At the PET-OMat-S (machine-learned potential) level, Cu<sub>2</sub>TlS<sub>2</sub> in I4/mmm shows a V/N of 19.8 A^3/atom. In experiments on it, the volume is 19.09 Å³/atom (diffraction).
According to PET-OMAD-S (machine-learned potential), TiMoAl<sub>6</sub> in C2/m (remark: without LO-TO splitting) has an ω<sub>max</sub>(Γ) of 360 1/cm.
At the DFT-PBEsol level, Be<sub>6</sub>ZnCdO<sub>8</sub> in Imm2 shows a V/N of 8.9 A^3/atom.
At the HSEsol level, a (100) slab of LiCuO<sub>2</sub> in C2/m (5.0 Å thick layer) shows a computed direct band gap of 2.718 eV.
According to PBE+D3(BJ), a two-dimensional structure of TaSnS<sub>4</sub> in P2/m (3-layer-thick film) has a DOS near E<sub>F</sub> (about ±0.2 eV) of 0.404 states/eV per atom.
According to DFT-HSE06, P<sub>2</sub>TaNbO<sub>8</sub> in Immm (remark: doubtful: it includes the strain energy of another functional's geometry) has a mixing energy relative to PTaO<sub>4</sub> and PNbO<sub>4</sub> in the Cmmm structure of -6.019 meV per atom.
According to DFT-r2SCAN, Ti substituting for Hf in HfTa4C5 in R-3m (1 in 4) has a DOS near E<sub>F</sub> (about ±0.4 eV) of 0.278 states/eV per atom.
According to MACE-MPA-0 (machine-learned potential), the (110) surface of CoCuAl2 in P4/mmm (4.0 Å film) has a γ<sub>surf</sub> of 1.55 J m-2.
According to DFT-PBEsol, a B-on-C substitution (B<sub>C</sub>) in CrMoCN in P-6m2 (sublattice concentration 1/8) has a DOS near E<sub>F</sub> (about ±0.4 eV) of 0.392 states/eV per atom.
At the DFT-PBE level, a slab cut parallel to the (001) plane of HfC (≈12 Å thick, Hf → V substitution at the outermost Hf sites) shows an E<sub>vac</sub> − E<sub>F</sub> of 4.44 eV.
At the BLYP level, a two-dimensional structure of MnAsS<sub>3</sub> (remark: not the ground state) shows a DOS near E<sub>F</sub> (about ±0.4 eV) of 0.543 states/eV per atom, a spin polarisation in the vicinity of the Fermi level of -70.69 % and a largest atomic spin magnetic moment of 2.115 μB.
At the rev-vdW-DF2 level, a neutral Zn vacancy in InScZnO4 in R3m (49-atom cell, from the pure elements) (remark: doubtful: it includes the strain energy of another functional's geometry) shows a formation energy E<sub>f</sub> of 6.02 eV.